Simulation summary

According to vdW-DF-C09, cobalt-site tungsten in Co2AlSi2 (space group P-3m1, no. 164) (substituted fraction x = 1/12) has a DOS near EF (about ±0.4 eV) of 0.407 states/eV per atom. At the r2SCAN level, the (110) facet of SnSiGe2 (space group Imm2, no. 44) (slab thickness 3.9 Å, H-passivated) shows an electron affinity of 2.69 eV. According to LDA, the (11-20) facet of InScO3 (space group R3m, no. 160) (6.8 Å thick film) (remark: doubtful: it includes the strain energy of another functional's geometry) has a surface energy σ of 1.29 J/m2. According to PET-OMat-S (machine-learned potential), indium-site mercury in Ca5In2 (space group C2/c, no. 15) (substituted fraction x = 1/8) has a substitution energy E_sub of 0.12 eV. According to PBEsol+DMFT, Fe substituting for Zr in reidite (ZrSiO4) (space group I41/a) (1 in 8) has a largest long-lived d-shell local moment in the paramagnetic state of 4.272 μ_B and a max. instantaneous d moment of 4.361 μ_B. According to PBEsol, silver-site copper in trigonal silver fulminate (AgNCO) (substituted fraction x = 1/6) has a substitution energy E_sub of -0.21 eV. According to PET-OMat-S (machine-learned potential), a neutral Cu vacancy in Pt2NiCuAl2 (space group R3m) (24-atom cell, from the pure elements) has an E_f of 0.92 eV. According to PBEsol, iron-site ruthenium (site 2 of 4) in MnFe4Pt4Ni (space group P4mm, no. 99) (25% Ru-doped) (remark: not the ground state) has a DOS near EF (about ±0.4 eV) of 1.003 states/eV per atom, a near-EF spin polarization of -20.60 %, a net μ_spin per cell of 13.25 μ_B and a largest on-site spin moment of 3.387 μ_B. At the rev-vdW-DF2 level, the (11-20) facet of BaCu (space group R-3m, no. 166) (8.7 Å thick film) shows a WF of 2.66 eV. Measurements on BaCu (P63/mmc) find a work function of 2.5 eV. At the HSE06 level, the (110) facet of ZrPdAg (space group I4mm, no. 107) (12.3 Å thick film) shows a DOS near EF (about ±0.2 eV) of 0.461 states/eV per atom. According to HSE06, the (100) facet of BaRhB (space group P4/nmm, no. 129) (9.7 Å thick film) has a WF of 2.82 eV. According to r2SCAN-L, the (0001) surface of In2Se (space group P63/mmc) (5.6 Å film) (remark: doubtful: it includes the strain energy of another functional's geometry) has a surface energy σ of 0.12 J/m2. At the r2SCAN+SOC level, a neutral Al-on-Zn antisite (site 1 of 2) in Zr4Zn3Al (space group P4/mmm) (32-atom cell) shows a DOS near EF (about ±0.4 eV) of 0.657 states/eV per atom. At the AM05 level, the (110) facet of aluminum nitride (space group P4_2/mnm, no. 136) (16.8 Å thick film) shows an electron affinity of 3.11 eV. When AlN (wurtzite, P63mc) is measured, the electron affinity is 1.9 eV (298 K). According to optB88-vdW, the (110) facet of Cu2HfSe2Te (space group C2/m, no. 12) (7.7 Å thick film) has an electron affinity of 4.17 eV. According to r2SCAN, the (11-20) facet of InAlSb2 (space group R3m, no. 160) (11.2 Å thick film) has a mean nearest-neighbour distance of 2.705 Å, a distance between the top and bottom atomic planes of the slab of 9.800 Å and a minimum distance between any two atoms of 2.655 Å.